Computed values

NaSnNbBiO6 (F-43m) by PBEsol -> ΔHf -1.62 eV atom⁻¹
GaAl2N3 (C222), external pressure of 7.5 GPa by PET-OMat-S+D3(BJ) (machine-learned potential) -> cell volume per atom 10.4 A^3/atom
K3TaNb2O9 (Cm) by HSE06@PBE -> calculated smallest valence-to-conduction band gap at the same k-point 4.268 eV
BAlN2 (C2) by PBEsol -> shortest distance between aluminum and a neighbouring atom 1.801 Å
ordered Nb0.5Ta0.5Mo (Fm-3m) by r2SCAN (remark: doubtful: it includes the strain energy of another functional's geometry) -> ΔHf -0.16 eV atom⁻¹
GeSi6C7 (I-4m2) by PBE -> directionally averaged hole effective mass (harmonic mean) 0.488 mₑ
lithium scandium tetrafluoride (Cmmm), external pressure of 1 GPa by PBEsol -> cell volume per atom 11.4 A^3/atom
NiAs-type MoN (P63/mmc), -3% uniaxial strain along [0001] by LAK -> density of states within about 0.2 eV of the Fermi energy 0.444 states/eV per atom, average Fermi velocity 7.141 10⁵ m/s
Nb5C2N3 (R-3m) by PBE -> a-axis lattice constant 3.137 Å, lattice constant c 38.80 Å, volumetric mass density 7.996 g/cm3, mean nearest-neighbour distance 2.205 Å, shortest C–neighbor distance in the first coordination shell 2.185 Å, first-shell C bond distance (max.) 2.188 Å
ordered TiSi0.75Ge0.25 (Fmmm) by LDA (remark: doubtful: it includes the strain energy of another functional's geometry) -> ΔHf -0.58 eV atom⁻¹
thortveitite-type manganese pyrovanadate, biaxial ε∥ = +3%, (100) plane by PBE -> maximum atom-resolved spin moment 4.259 μB, ΔE vs. the undeformed cell 11.01 meV per atom, average of the two in-plane principal stresses (tension taken as positive) 4.726 GPa; vs experiment: unstrained Mn2V2O7 (alpha, triclinic, P-1): ordered moment = 5.19 μB (single crystal, for Mn, 4 K, single-crystal neutron diffraction refinement)
B2 TaRu (Pm-3m) by vdW-DF-cx -> cell volume per atom 15.6 A^3/atom; vs experiment: volume = 16.19 Å³/atom (diffraction)
Sr3YSi8 (R32) by PBE -> volumetric mass density 3.503 g/cm3, mean nearest-neighbour distance 2.647 Å, a-axis lattice constant 9.156 Å, lattice constant c 11.29 Å, mean Y-site bond distance (CN = 8) 3.177 Å
pyrochlore lutetium titanate, biaxial ε∥ = -3%, (001) plane by PBEsol -> ΔE vs. the undeformed cell 28.18 meV per atom, average of the two in-plane principal stresses (tension taken as positive) -13.76 GPa
Mg2Cd4S3Se3 (P3m1), external pressure of 2 GPa by PBEsol -> conduction-band effective mass 0.14 mₑ
PbAl2ZrO6 (P4/mmm) by SevenNet-0 (machine-learned potential) -> isotropic shear modulus μ (Hill approximation) 97.06 GPa, E_VRH 250.4 GPa, elastic tensor component C11 311.4 GPa, elastic tensor component C12 170.6 GPa, elastic tensor component C13 131.1 GPa, elastic tensor component C33 303.5 GPa
indium monotelluride, two-dimensional crystal by HSE06@PBE -> calculated energy gap 1.93 eV
ScAlIn2O6 (R3), under biaxial strain of +2.4% in the (10-10) plane, other dimensions fixed by r2SCAN (remark: doubtful) -> directionally averaged hole effective mass (harmonic mean) 2.692 mₑ
GeSi2N4 (Pm), under uniaxial strain of -2% in the [001] direction by GFN1-xTB (tight binding) -> directionally averaged hole effective mass (harmonic mean) 1.914 mₑ, ΔE vs. the undeformed cell 2.806 meV per atom, stress along the uniaxial loading direction (positive for tension) -3.717 GPa
rock-salt CdS (Fm-3m) by PBEsol+D3(BJ) (remark: doubtful: it includes the strain energy of another functional's geometry) -> energy relative to wurtzite -0.55 meV per atom
Ti2NbVN4 (Pmmm), biaxial ε∥ = -1%, (001) plane by r2SCAN -> cell volume per atom 9.5 A^3/atom
LaAgLi (P-6m2) by PET-OMat-S (machine-learned potential) -> lowest zone-centre optic mode frequency (negative when imaginary) 87.81 cm-1
BaCaSn2O6 (Fm-3m) by MACE-MPA-0 (machine-learned potential) -> incompressibility 143 GPa
Ca3NF3 (Pm-3m) by PBEsol -> directionally averaged hole effective mass (harmonic mean) 0.638 mₑ
Cs2MnSe2 (Ibam) by PBEsol -> cell volume per atom 35.4 A^3/atom; vs experiment: volume = 36.33 Å³/atom (diffraction)
zinc-blende ZnS (F-43m), +0.75% uniaxial strain along [111] by MS2 -> cell volume per atom 19.7 A^3/atom; vs experiment: unstrained ZnS (F-43m): volume = 19.78 Å³/atom (diffraction)
ordered InGa0.5Al0.5S3 (P-6m2) by PBEsol -> ΔHf -0.65 eV atom⁻¹
Nb4Se3 (R-3m), keeping the Bi4Se3 lattice by PBE -> density of states within about 0.2 eV of the Fermi energy 0.513 states/eV per atom
ordered CdS0.8Se0.2 (Imm2), under uniaxial strain of -2.4% in the [001] direction by PBEsol -> conduction-band effective mass 0.10 mₑ
barium hafnium sulfide (P4mm), keeping the SrHfS3 lattice by PBEsol -> conduction-band effective mass 0.21 mₑ
ordered Ba0.5Sr0.5ZrO3 (Amm2), under biaxial strain of +2% in the (001) plane, other dimensions fixed by PBEsol -> ΔE vs. the undeformed cell 12.47 meV per atom, average of the two in-plane principal stresses (tension taken as positive) 6.937 GPa
CaZn2As2 (P-3m1) by PET-MAD-S 1.6 (machine-learned potential) -> ΔHf -0.81 eV atom⁻¹